DFT results

Formula	Space group	System	Theory	Remark	Result	experiment
SnSi2O6	C2	-	LDA	-	calculated bandgap energy 3.36 eV	-
CoNiPI	P3m1	constrained to the CoNiPBr lattice	GGA-PBE	-	net magnetization 0.41 μB/atom	-
B2 CoFe	Pm-3m	-	GGA-PBEsol	-	net magnetization 2.25 μB/atom	saturation moment per atom 2.4 μB (nearly complete atomic order)
Mo₃InTe₃	P6₃/m	+2% strain along the [112̄0] axis, no transverse cell relaxation	GGA-PBE	-	lowest q = 0 optical phonon frequency ν_opt (minus sign if imaginary) 23.98 1/cm	-
MgCdZnO₃	Cm	+1% biaxial strain parallel to (001)	MACE-MPA-0 (machine-learned potential)	-	cell volume per atom 13.9 Å3/atom	-
rock-salt ZrN	-	+1% biaxial strain parallel to (001)	r²SCAN	-	DOS near EF (about ±0.2 eV) 0.332 states/eV per atom; average Fermi velocity 10.19 10⁵ m/s; energy difference ΔE with respect to the unstrained lattice 4.460 meV/atom; average in-plane stress (tensile positive) 5.873 GPa	-
ZrSe₂	P2₁/c	-	MACE-MPA-0 (machine-learned potential)	-	formation energy from the elements -1.21 eV atom⁻¹	-
SnSi5C2	Cm	-3% biaxial strain in the (001) plane	GFN1-xTB (tight binding)	-	DOS near EF (about ±0.2 eV) 0.368 states/eV per atom; average in-plane stress (tensile positive) -1.828 GPa	-
wurtzite HgS	P6₃mc	wurtzite input cell	r²SCAN	-	Voigt–Reuss–Hill shear modulus 14.60 GPa; E_Hill 40.42 GPa; elastic stiffness constant C11 78.84 GPa; elastic stiffness constant C12 51.38 GPa; elastic stiffness constant C13 42.85 GPa; elastic stiffness constant C33 90.10 GPa	-
LaFeSi	P4/nmm	uniaxial strain ε = +1% along [110]	MACE-MPA-0 (machine-learned potential)	-	energy difference ΔE with respect to the unstrained lattice 0.836 meV/atom; uniaxial stress (tension positive) 1.359 GPa	-
B2 CsBr	-	-2.4% biaxial strain parallel to (110)	GGA-PBEsol	without LO-TO splitting	highest optical phonon frequency at Γ 86 1/cm	unstrained CsBr (Pm-3m): highest zone-centre phonon 76.39 cm⁻¹ (measured phonon dispersion)
ScCu2InO4	P-3m1	+1% biaxial strain in the (0001) plane	HSE	-	calculated bandgap energy 2.12 eV	-
CoNiGeSi	P4mm	constrained to the PtNiGeSi lattice	WC	doubtful	near-EF spin polarization -49.44 %	-
SiGe₅Sb₈	Pm	-	MACE-MPA-0 (machine-learned potential)	-	formation energy from the elements 0.27 eV atom⁻¹	-
WGe₃O₈	C2	-	HSEsol	-	calculated bandgap energy 2.17 eV	-
GeSb2Se2Te2	-	sheet, -1.5% biaxial strain in its plane	GGA-PBEsol	-	CBM effective mass 0.32 m0	-
NbWMoSi₆	Fmm2	+2.4% biaxial strain parallel to (001)	r²SCAN	-	cell length a 4.678 Å; unit cell dimension b 8.116 Å; unit-cell edge length c 13.60 Å; density 6.962 g/cm³; average nearest-neighbor distance 2.620 Å; shortest center-to-vertex distance in the Nb coordination polyhedron 2.643 Å	-
2H-CuInO₂	P6₃/mmc	-3% biaxial strain parallel to (0001)	PET-OMAD-S (machine-learned potential)	-	cell volume per atom 13.1 Å3/atom	unstrained CuInO2 (R-3m): volume 13.60 Å³/atom (diffraction)
TiSnSi₂O₈	Pmmm	-	rigid-ion Morse (force field)	-	Voigt–Reuss–Hill shear modulus 118.5 GPa; E_Hill 308.9 GPa; ν (Hill average) 0.303; longitudinal sound speed in the polycrystalline material 9.190 km/s; shear sound speed (polycrystalline) 4.883 km/s; Debye temperature from elastic constants 760.0 K	-
NaLiMn₃O₆	C2	-	GGA-PBEsol	doubtful: the gap is so narrow that the bands may be inverted	direction-averaged hole mass mh (harmonic mean) 5.288 m0	-
A15 V₃Si	-	-	GGA-PBEsol	-	DOS near EF (about ±0.2 eV) 1.483 states/eV per atom; elastic stiffness constant C44 55.73 GPa	C44 81 GPa (300 K)
PdZn₃	P6̄m2	constrained to the PdAg₃ lattice	GGA-PBEsol	-	elastic stiffness constant C11 85.45 GPa; elastic stiffness constant C12 50.08 GPa; elastic stiffness constant C13 22.11 GPa; elastic stiffness constant C33 6.97 GPa; elastic stiffness constant C44 10.87 GPa	-
MgCdW₂O₈	P2	constrained to the MgZnW₂O₈ lattice	optB88-vdW	-	CBM effective mass 2.11 m0	-
VMn	Pm3̄m	-	AM05	-	average Fermi velocity 4.990 10⁵ m/s	-
BaTi₂HfO₆	R32	-	AM05	-	DOS near EF (about ±0.2 eV) 0.404 states/eV per atom; near-EF spin polarization 44.25 %; largest atomic spin magnetic moment 0.675 μ_B	-
CoCu	Cm	-	MEAM (force field)	-	cell volume per atom 11.6 Å3/atom	-
RuCuAl₄	P4/nmm	+2% biaxial strain parallel to (001)	GGA-PBE	-	cell volume per atom 16.9 Å3/atom	-
NaN3	C2/m	at 1.5 GPa	rev-vdW-DF2	-	cell volume per atom 13.2 Å3/atom	-
HfTi₂VS₈	Pmmm	-2% biaxial strain parallel to (100)	GGA-PBE	doubtful: the average over energy may be far from the value at the Fermi level itself, and can even change the other way	DOS near EF (about ±0.4 eV) 0.385 states/eV per atom; near-EF spin polarization 57.62 %	-
Sn3SiO8	Cmmm	-	GGA-PBEsol	-	formation energy from the elements -1.94 eV atom⁻¹	-
W₂Mo₂S₇Se	P3m1	-1.5% biaxial strain parallel to (0001)	PBE+D3(BJ)	-	direction-averaged hole mass mh (harmonic mean) 0.933 m0; energy difference ΔE with respect to the unstrained lattice 7.683 meV/atom; average in-plane stress (tensile positive) -4.556 GPa	-
CuGaSn	I4mm	-	RPBE	doubtful: it includes the strain energy of another functional's geometry	formation energy from the elements 0.13 eV atom⁻¹	-